lead tin oxide (PbSnO3) (No. 221), on the lattice of BaSnO3
functional: DFT-PBE
G_Hill: 69.93 GPa
aggregate Young's modulus Y (VRH): 174.7 GPa
single-crystal elastic constant C11: 208.7 GPa
single-crystal elastic constant C12: 69.60 GPa
single-crystal elastic constant C44: 70.19 GPa

K2BrI (No. 123)
functional: PET-OMAD-S (machine-learned potential)
G_Hill: 6.47 GPa
aggregate Young's modulus Y (VRH): 16.64 GPa
single-crystal elastic constant C11: 21.21 GPa
single-crystal elastic constant C12: 13.43 GPa
single-crystal elastic constant C13: 4.14 GPa
single-crystal elastic constant C33: 30.82 GPa

Sc2Nb2AuAg intermetallic (No. 2), P-1 order
functional: PET-OMat-S (machine-learned potential)
G_Hill: 32.94 GPa
aggregate Young's modulus Y (VRH): 89.26 GPa
highest phonon frequency at q = 0 for the cell used in the calculation: 246.2 cm⁻¹
ΔE relative to the Cm configuration: -13.46 meV atom⁻¹

trigonal Te
functional: PBE+D3(BJ)
G_Hill: 23.95 GPa
aggregate Young's modulus Y (VRH): 58.91 GPa
single-crystal elastic constant C11: 54.67 GPa
single-crystal elastic constant C12: 12.08 GPa
single-crystal elastic constant C13: 33.33 GPa
single-crystal elastic constant C33: 87.06 GPa
observed: shear modulus 16 GPa (trigonal), Young's modulus 40 GPa (hexagonal), C11 32.57 GPa (trigonal, single crystal, 298 K), C12 8.45 GPa (single crystal), C13 25.7 GPa (trigonal, single crystal, 298 K), C33 71.7 GPa (single crystal)

BaCa2Ti3O9 (Cmmm)
functional: rigid-ion Morse (force field)
G_Hill: 94.26 GPa
aggregate Young's modulus Y (VRH): 239.0 GPa
Voigt-Reuss-Hill Poisson ratio ν_VRH: 0.268
longitudinal acoustic velocity (polycrystalline average): 7.944 km/s
aggregate shear-wave velocity V_S: 4.474 km/s
elastic-constant Debye temperature T_D: 649.5 K

KAsTe2 (No. 127)
functional: PET-MAD-S 1.6 (machine-learned potential)
G_Hill: 8.39 GPa
aggregate Young's modulus Y (VRH): 21.55 GPa
single-crystal elastic constant C11: 21.87 GPa
single-crystal elastic constant C12: 12.61 GPa
single-crystal elastic constant C13: 7.26 GPa
single-crystal elastic constant C33: 61.06 GPa

indium gallium aluminum arsenide (InGa4AlAs6) (No. 156)
functional: MACE-MPA-0 (machine-learned potential)
G_Hill: 28.68 GPa
aggregate Young's modulus Y (VRH): 74.42 GPa
single-crystal elastic constant C11: 101.9 GPa
single-crystal elastic constant C12: 48.31 GPa
single-crystal elastic constant C13: 30.08 GPa
single-crystal elastic constant C33: 131.0 GPa

Y2CaS4 (Fd-3m)
functional: PET-OMAD-S+D3(BJ) (machine-learned potential)
G_Hill: 11.29 GPa
aggregate Young's modulus Y (VRH): 31.87 GPa
single-crystal elastic constant C11: 90.91 GPa
single-crystal elastic constant C12: 30.85 GPa
single-crystal elastic constant C13: 58.87 GPa
single-crystal elastic constant C33: 61.70 GPa

W (No. 225)
functional: GFN1-xTB (tight binding)
remark: doubtful: the cell is unstable against strain in DFT
G_Hill: 28.27 GPa
aggregate Young's modulus Y (VRH): 82.12 GPa
single-crystal elastic constant C11: 291.5 GPa
single-crystal elastic constant C12: 284.3 GPa
single-crystal elastic constant C44: 77.84 GPa
observed: W (Im-3m): shear modulus 161 GPa (approximate value); W (bcc, Im-3m): Young's modulus 406 GPa (298 K)

fcc In
functional: MACE-MPA-0 (machine-learned potential)
G_Hill: 3.27 GPa
aggregate Young's modulus Y (VRH): 9.47 GPa
single-crystal elastic constant C11: 31.07 GPa
single-crystal elastic constant C12: 28.15 GPa
single-crystal elastic constant C44: 5.58 GPa
observed: In (A6 (tetragonal), I4/mmm): Young's modulus 10.69 GPa; In (A6, I4/mmm): shear modulus 3.68 GPa

wurtzite InSb
functional: DFT-PBEsol
remark: doubtful
G_Hill: 19.31 GPa
aggregate Young's modulus Y (VRH): 50.54 GPa
single-crystal elastic constant C11: 71.15 GPa
single-crystal elastic constant C12: 35.97 GPa
single-crystal elastic constant C13: 23.69 GPa
single-crystal elastic constant C33: 87.68 GPa
observed: InSb (F-43m): shear modulus 22.1 GPa (isotropic average of measured elastic constants); InSb (zincblende, F-43m): Young's modulus 61.9 GPa (isotropic polycrystal average)

indium copper oxide (InCu3O2) (No. 51)
functional: DFT-PBE
G_Hill: 9.35 GPa
aggregate Young's modulus Y (VRH): 26.71 GPa

Janus SnSSe
functional: PET-MAD-S 1.6+D3(BJ) (machine-learned potential)
G_Hill: 20.32 GPa
aggregate Young's modulus Y (VRH): 51.72 GPa
single-crystal elastic constant C11: 116.8 GPa
single-crystal elastic constant C12: 42.33 GPa
single-crystal elastic constant C13: 14.35 GPa
single-crystal elastic constant C33: 35.16 GPa

scandium gallium aluminum nitride (ScGaAl2N4) (No. 8)
functional: MACE-MPA-0 (machine-learned potential)
G_Hill: 78.06 GPa
aggregate Young's modulus Y (VRH): 201.8 GPa
Voigt-Reuss-Hill Poisson ratio ν_VRH: 0.293
longitudinal acoustic velocity (polycrystalline average): 8.225 km/s
aggregate shear-wave velocity V_S: 4.452 km/s
elastic-constant Debye temperature T_D: 649.0 K

Li2CaSiO4 (No. 152)
functional: MACE-MPA-0 (machine-learned potential)
G_Hill: 53.48 GPa
aggregate Young's modulus Y (VRH): 131.6 GPa
single-crystal elastic constant C11: 136.5 GPa
single-crystal elastic constant C12: 38.61 GPa
single-crystal elastic constant C13: 49.81 GPa
single-crystal elastic constant C33: 196.9 GPa

GeC (No. 166)
functional: GFN1-xTB (tight binding)
G_Hill: 93.36 GPa
aggregate Young's modulus Y (VRH): 230.9 GPa
single-crystal elastic constant C11: 282.8 GPa
single-crystal elastic constant C12: 76.25 GPa
single-crystal elastic constant C13: 61.49 GPa

Al4NP2Sb (No. 115)
functional: PET-OMAD-S (machine-learned potential)
G_Hill: 35.77 GPa
aggregate Young's modulus Y (VRH): 94.63 GPa
single-crystal elastic constant C11: 130.8 GPa
single-crystal elastic constant C12: 76.15 GPa
single-crystal elastic constant C13: 72.04 GPa
single-crystal elastic constant C33: 105.1 GPa

PbAlS2F (No. 123)
functional: DFT-PBEsol
G_Hill: 59.72 GPa
aggregate Young's modulus Y (VRH): 147.8 GPa
single-crystal elastic constant C11: 166.3 GPa
single-crystal elastic constant C12: 65.32 GPa
single-crystal elastic constant C13: 45.62 GPa

sperrylite (PtAs2)
functional: MACE-MPA-0 (machine-learned potential)
G_Hill: 71.36 GPa
aggregate Young's modulus Y (VRH): 183.3 GPa
single-crystal elastic constant C11: 261.7 GPa
single-crystal elastic constant C12: 81.19 GPa
single-crystal elastic constant C44: 60.95 GPa
Voigt-Reuss-Hill Poisson ratio ν_VRH: 0.284

Ta3W2Pt5 intermetallic (No. 123)
functional: MACE-MPA-0 (machine-learned potential)
G_Hill: 127.8 GPa
aggregate Young's modulus Y (VRH): 334.5 GPa
single-crystal elastic constant C11: 466.0 GPa
single-crystal elastic constant C12: 197.7 GPa
single-crystal elastic constant C13: 204.4 GPa
single-crystal elastic constant C33: 481.7 GPa

r-BN
functional: DFT (LDA)
G_Hill: 98.67 GPa
aggregate Young's modulus Y (VRH): 240.8 GPa
single-crystal elastic constant C11: 927.0 GPa
single-crystal elastic constant C12: 220.9 GPa
single-crystal elastic constant C13: 0.84 GPa
observed: BN (cubic, F-43m): shear modulus 409 GPa (isotropic average); BN (hexagonal, P63/mmc): Young's modulus 85.495 GPa (ceramic, 298 K, hot-pressed, parallel to pressing)

2H-WSe2 (P63/mmc)
functional: r2SCAN+rVV10
G_Hill: 37.57 GPa
aggregate Young's modulus Y (VRH): 90.75 GPa
single-crystal elastic constant C11: 201.8 GPa
single-crystal elastic constant C12: 42.81 GPa
single-crystal elastic constant C13: 11.01 GPa
observed: WSe2 (P63/mmc): Young's modulus 258.6 GPa (monolayer)

β-InSe (P63/mmc)
functional: PBE+D3(BJ)
G_Hill: 14.32 GPa
aggregate Young's modulus Y (VRH): 36.56 GPa
single-crystal elastic constant C11: 63.11 GPa
single-crystal elastic constant C12: 21.19 GPa
single-crystal elastic constant C13: 12.23 GPa

In2SbP (P-4m2)
functional: DFT-PBE
remark: doubtful
G_Hill: 22.16 GPa
aggregate Young's modulus Y (VRH): 57.26 GPa
single-crystal elastic constant C11: 77.18 GPa
single-crystal elastic constant C12: 25.50 GPa
single-crystal elastic constant C13: 34.84 GPa
single-crystal elastic constant C33: 68.33 GPa

Ti3Ta3Al2C4 (P-3m1)
functional: PET-OMat-S (machine-learned potential)
G_Hill: 126.2 GPa
aggregate Young's modulus Y (VRH): 306.0 GPa
single-crystal elastic constant C11: 341.8 GPa
single-crystal elastic constant C12: 88.47 GPa
single-crystal elastic constant C13: 102.5 GPa
single-crystal elastic constant C33: 323.1 GPa

zinc-blende MgO
functional: PW91
G_Hill: 42.49 GPa
aggregate Young's modulus Y (VRH): 112.7 GPa
single-crystal elastic constant C44: 78.54 GPa
observed: MgO (Fm-3m): shear modulus 130.8 GPa, Young's modulus 310 GPa (ceramic, 298 K)

Cd3STe2 (P3m1)
functional: DFT-PBEsol
G_Hill: 14.64 GPa
aggregate Young's modulus Y (VRH): 39.69 GPa
single-crystal elastic constant C11: 69.02 GPa
single-crystal elastic constant C12: 34.83 GPa
single-crystal elastic constant C13: 31.99 GPa
single-crystal elastic constant C33: 75.76 GPa

YSc2AlN4 (P2/m)
functional: DFT-r2SCAN
G_Hill: 136.8 GPa
aggregate Young's modulus Y (VRH): 334.8 GPa
Voigt-Reuss-Hill Poisson ratio ν_VRH: 0.223
longitudinal acoustic velocity (polycrystalline average): 9.062 km/s
aggregate shear-wave velocity V_S: 5.408 km/s

indium phosphide (InP)
functional: DFT-r2SCAN
G_Hill: 34.85 GPa
aggregate Young's modulus Y (VRH): 89.10 GPa
total energy per atom referenced to the wurtzite (B4) structure: -5.17 meV atom⁻¹
observed: shear modulus 33 GPa, Young's modulus 89 GPa

NbMnFe4 intermetallic (No. 187)
functional: PET-OMat-S (machine-learned potential)
G_Hill: 62.18 GPa
aggregate Young's modulus Y (VRH): 156.1 GPa
single-crystal elastic constant C11: 195.6 GPa
single-crystal elastic constant C12: 56.05 GPa
single-crystal elastic constant C13: 57.79 GPa
single-crystal elastic constant C33: 224.0 GPa

magnesium gallium antimonide (MgGa2Sb2) (No. 166)
functional: MACE-MPA-0 (machine-learned potential)
G_Hill: 15.22 GPa
aggregate Young's modulus Y (VRH): 40.56 GPa
single-crystal elastic constant C11: 66.66 GPa
single-crystal elastic constant C12: 26.87 GPa
single-crystal elastic constant C13: 29.01 GPa
single-crystal elastic constant C33: 61.01 GPa

HfZrN2 (P4/mmm)
functional: SevenNet-0 (machine-learned potential)
G_Hill: 98.57 GPa
aggregate Young's modulus Y (VRH): 263.6 GPa
single-crystal elastic constant C11: 394.5 GPa
single-crystal elastic constant C12: 248.2 GPa
single-crystal elastic constant C13: 166.7 GPa
single-crystal elastic constant C33: 476.0 GPa